DFT results

Formula	Space group	Functional	Remark	Result	measured
NaH	F-43m, No. 216	r2SCAN	-	mean atomic volume 17.5 A^3/atom	NaH (Fm-3m): volume = 14.53 Å³/atom (diffraction)
PbBi2CuO5	P-1, No. 2	r2SCAN	-	maximum local magnetic moment 0.62 μB; saturation magnetisation μ_0M_s 0.00 T; energy of the lowest non-ferromagnetic order relative to the ferromagnetic state -11 meV per magnetic atom	-
Lu2Ni3B6	Cmmm, No. 65	PBE	-	mean atomic volume 10.2 A^3/atom	volume = 10.29 Å³/atom (diffraction)
CsPbBiF6	Cmcm	HSE06	-	calculated bandgap energy 5.23 eV	-
K6Pb	R-3, No. 148	r2SCAN	-	calculated bandgap energy 0.00 eV	-
Tl2ThF6	P-62m	HSE06	-	calculated minimum vertical gap between the valence and conduction bands 4.77 eV	-
YFe2Co3	P6/mmm, No. 191	r2SCAN	-	mean atomic volume 14.1 A^3/atom	-
PaU2Sb2N3	P4/nmm, No. 129	r2SCAN	the magnetic order is undecided	maximum local magnetic moment 1.55 μB; saturation magnetisation μ_0M_s 0.29 T; abs(P(E_F)) 89 %; energy of the lowest non-ferromagnetic order relative to the ferromagnetic state 2 meV per magnetic atom	-
Mn2TaAs2F3	Amm2, No. 38	r2SCAN+rVV10	-	calculated bandgap energy 0.00 eV	-
AgBiSe2	P63mc, No. 186	HSE06	-	calculated bandgap energy 1.05 eV	AgBiSe2 (P-3m1): band gap = 0.6 eV (at an unstated temperature)
BaIrIn2	Cmcm	PBE	-	mean atomic volume 26.7 A^3/atom	volume = 25.71 Å³/atom (diffraction)
V2WRh9	R-3m, No. 166	r2SCAN	-	density 12.28 g/cm3; E_hull (compound itself excluded from the hull) -1 meV per atom; atomization energy per atom 5.90 eV per atom; density of states at the Fermi level 0.57 per eV per atom	-